Computed values

When YZrSb (I4/mmm) is calculated with DFT (r2SCAN), the V/N is 25.4 Å³ per atom. We ran DFT (r2SCAN) on the (301) surface of Ho2S (Pnma) and found that its workfunction is 3.22 eV. When rutile GeO2 (P42/mnm, tetragonal) is calculated with DFT (r2SCAN), the V/N is 9.3 Å³ per atom. Measurements on GeO2 (P42/mnm) find a volume of 9.20 Å³/atom (diffraction). We ran phonons alone in r2SCAN, at 300 K on BiZr4Te3 (Pmmn) and found that its electron λ_mfp (300 K, r2SCAN) is 8.4 nm. We ran DFT (r2SCAN) on LaPd3S4 (Pm-3n) (spin-orbit: if heavy) and found that its electrical resistivity due to phonon scattering at 300 K in the direction of highest conductivity (r²SCAN plus any spin-orbit coupling correction) is 79.04 micro-ohm cm, its r2SCAN electrical resistivity anisotropy ratio (max/min, including any SOC correction) is 1.00, its Ziman resistivity ρe-ph at T = 77 K (r²SCAN plus SOC correction, if any) is 13.17 micro-ohm cm, its (1/ρ)(dρ/dT) of the phonon-limited resistivity at 300 K in r2SCAN with any SOC correction is 0.367 % per K, its r2SCAN Drude scattering time τ of electrons at 300 K, including any SOC correction is 10.2 fs and its intraband plasma energy at the r2SCAN level is 2.47 eV. We ran DFT (r2SCAN) on the (111) surface of Ti3Ta2B6 (Cmmm) and found that its workfunction is 4.27 eV. We ran DFT (r2SCAN) on a Ca3IrO6(11-20) slab (R-3, rhombohedral) (remark: perhaps lowered by a distortion) and found that its surface energy σ is 1.42 J m-2. When Sc2N (I41/amd, tetragonal) is calculated with r2SCAN, for the best-conducting or the mean polarisation (remark: above a zero of ε1 at 0.45 eV that is too damped to count), the first plasmon energy Ep (best-conducting or mean polarisation) is 12.39 eV. We ran Boltzmann equation in r2SCAN on LiV2F7 (C2/c) and found that its off-diagonal share of the lattice thermal conductivity at 300 K from r2SCAN Boltzmann transport is 16.04 % and its average phonon linewidth-to-frequency ratio at 300 K from the Boltzmann transport equation with r2SCAN is 3.92 %. When YMg4Cu (Cmmm, orthorhombic) is calculated with Meep, on r2SCAN, the ER of the wire-grid polarizer (WGP) at 193 nm is 0.9 dB and the WGP transmittance at 193 nm is 19 %. When La3Bi2Te (Immm, orthorhombic) is calculated with DFT (r2SCAN), the magnetization M is 0.00 Bohr magnetons per atom. When CuBC4N4 (P-43m) is calculated with optB86b-vdW, the ρ is 1.88 g/cm^3 and the energy above the convex hull of competing phases is 507 meV per atom. In experiments on it, the density is 1.849 g/cm³ (from X-ray cell). We ran hybrid DFT (HSE06) on La7Nb3W4O30 (P-1, triclinic) and found that its theoretical bandgap energy is 4.92 eV. When Sc4HfN5 (R-3m) (start: r²SCAN) is calculated with G0W0@r2SCAN (remark: a lower bound), the G0W0 hole lifetime at 2 eV is 32.9 fs and the hole IMFP at 2 eV (G0W0) is 10.3 nm. We ran hybrid DFT (HSE06) on LiCaP (Pnma) and found that its magnetization M is 0.00 Bohr magnetons per atom. We ran r2SCAN+rVV10 on KLaTe2 (R-3m) and found that its shear modulus G is 17 GPa and its Young's modulus E is 43 GPa.